crystal, space group, method, remark, result, observed
Fe5Ir3, Cmmm, the RPA on formation and cohesion (on r2SCAN's orbitals), -, energy of formation from the elements within the RPA -0.15 eV per atom; RPA atomization energy per atom 5.50 eV per atom, -
hafnon (hafnium silicate), -, the RPA on formation and cohesion (on r2SCAN's orbitals), -, energy of formation from the elements within the RPA -3.45 eV per atom; RPA atomization energy per atom 6.89 eV per atom, "formation enthalpy = -2050.6 kJ/mol (hafnon (zircon structure), 298 K, drop solution calorimetry)"
La4Zn2O, I4/mmm, the RPA on formation and cohesion (on r2SCAN's orbitals), -, energy of formation from the elements within the RPA -0.95 eV per atom, -
Ag2HgGeSeS3, Cm, the RPA on formation and cohesion (on r2SCAN's orbitals), -, energy of formation from the elements within the RPA -0.26 eV per atom; RPA atomization energy per atom 2.80 eV per atom, -
Sc8C4N, R-3m, the RPA on formation and cohesion (on r2SCAN's orbitals), -, energy of formation from the elements within the RPA -0.78 eV per atom; RPA atomization energy per atom 5.75 eV per atom, -
YHf3N4, P63/mmc, the RPA on formation and cohesion (on r2SCAN's orbitals), -, energy of formation from the elements within the RPA -1.81 eV per atom; RPA atomization energy per atom 7.11 eV per atom, -
CuGeAsTe, R3m, the RPA on formation and cohesion (on r2SCAN's orbitals), -, energy of formation from the elements within the RPA -0.03 eV per atom; RPA atomization energy per atom 3.06 eV per atom, -
rock-salt TiN, Fm-3m, the RPA on formation and cohesion (on r2SCAN's orbitals), from hcp Ti, energy of formation from the elements within the RPA -1.76 eV per atom, "formation enthalpy = -337.9 kJ/mol (B1, 298.15 K)"
rock-salt lanthanum arsenide, Fm-3m, the RPA on formation and cohesion (on r2SCAN's orbitals), -, energy of formation from the elements within the RPA -1.67 eV per atom, formation enthalpy = -73 kcal/mol (NaCl structure)
rock-salt indium arsenide, Fm-3m, the RPA on formation and cohesion (on r2SCAN's orbitals), from fcc In and grey As, energy of formation from the elements within the RPA -0.10 eV per atom, InAs (F-43m): formation enthalpy = -58.6 kJ/mol (298 K)
Ni2GeSi, P2_1/m, the RPA on formation and cohesion (on r2SCAN's orbitals), -, energy of formation from the elements within the RPA -0.31 eV per atom; RPA atomization energy per atom 4.52 eV per atom, -
Pt7Sn, Fm-3m, the RPA on formation and cohesion (on r2SCAN's orbitals), from white Sn, energy of formation from the elements within the RPA -0.22 eV per atom, -
Ta2Al4C5, R-3m, the RPA on formation and cohesion (on r2SCAN's orbitals), -, energy of formation from the elements within the RPA -0.40 eV per atom; RPA atomization energy per atom 6.26 eV per atom, -
La2Ni4SnSb3, P-4m2, the RPA on formation and cohesion (on r2SCAN's orbitals), from white Sn, energy of formation from the elements within the RPA -0.73 eV per atom, -
CaTi4Rh5, P4/mmm, the RPA on formation and cohesion (on r2SCAN's orbitals), from hcp Ti, energy of formation from the elements within the RPA -0.67 eV per atom, -
VGe2, P6222, the RPA on formation and cohesion (on r2SCAN's orbitals), -, energy of formation from the elements within the RPA -0.17 eV per atom, -
Hf3ZrN, Cm, the RPA on formation and cohesion (on r2SCAN's orbitals), from hcp Zr, energy of formation from the elements within the RPA -0.74 eV per atom, -
B2CS, I-42d, the RPA on formation and cohesion (on r2SCAN's orbitals), -, energy of formation from the elements within the RPA -0.30 eV per atom; RPA atomization energy per atom 5.56 eV per atom, -
Ge2SbTe4, C2/m, the RPA on formation and cohesion (on r2SCAN's orbitals), -, energy of formation from the elements within the RPA 0.04 eV per atom; RPA atomization energy per atom 2.72 eV per atom, -
TaMn, Pm-3m, the RPA on formation and cohesion (on r2SCAN's orbitals), from α-Mn, energy of formation from the elements within the RPA -0.23 eV per atom, -
ZrTi2O, Cmmm, the RPA on formation and cohesion (on r2SCAN's orbitals), from hcp Zr and hcp Ti, energy of formation from the elements within the RPA -1.51 eV per atom, -
ErIrP, I41md, the RPA on formation and cohesion (on r2SCAN's orbitals), -, energy of formation from the elements within the RPA -1.22 eV per atom, -
Nb3SiC, Cmcm, the RPA on formation and cohesion (on r2SCAN's orbitals), -, energy of formation from the elements within the RPA -0.70 eV per atom; RPA atomization energy per atom 7.19 eV per atom, -
AlB2-type niobium diboride, P6/mmm, the RPA on formation and cohesion (on r2SCAN's orbitals), -, energy of formation from the elements within the RPA -0.74 eV per atom; RPA atomization energy per atom 6.79 eV per atom, "formation enthalpy = -198 kJ/mol (298 K, calorimetry), cohesive energy = 7.05 eV per atom (hexagonal, atomization energy from thermochemical data at 298 K)"
D03 TaW3, -, the RPA on formation and cohesion (on r2SCAN's orbitals), -, energy of formation from the elements within the RPA -0.08 eV per atom; RPA atomization energy per atom 8.42 eV per atom, -
NiAs-type titanium monoantimonide, -, the RPA on formation and cohesion (on r2SCAN's orbitals), from hcp Ti, energy of formation from the elements within the RPA -0.56 eV per atom, "formation enthalpy = -127 kJ/mol, or -0.656 eV per atom (give or take 0.025, at 298 K, by direct synthesis calorimetry)"
Sc6Sb5Se, C2/m, the RPA on formation and cohesion (on r2SCAN's orbitals), -, energy of formation from the elements within the RPA -1.19 eV per atom; RPA atomization energy per atom 4.49 eV per atom, -
Ti3ZnN, Cmcm, the RPA on formation and cohesion (on r2SCAN's orbitals), from hcp Ti, energy of formation from the elements within the RPA -0.89 eV per atom, -
CsKGeS2, C2/m, the RPA on formation and cohesion (on r2SCAN's orbitals), -, energy of formation from the elements within the RPA -1.01 eV per atom, -
Hf3ZnN, Cmcm, the RPA on formation and cohesion (on r2SCAN's orbitals), -, energy of formation from the elements within the RPA -0.86 eV per atom; RPA atomization energy per atom 5.84 eV per atom, -
Pt2Te, P6_3/mmc, the RPA on formation and cohesion (on r2SCAN's orbitals), -, energy of formation from the elements within the RPA -0.15 eV per atom; RPA atomization energy per atom 4.61 eV per atom, -
CoGa2Al6, P-62m, the RPA on formation and cohesion (on r2SCAN's orbitals), from ferromagnetic hcp Co, energy of formation from the elements within the RPA -0.16 eV per atom, -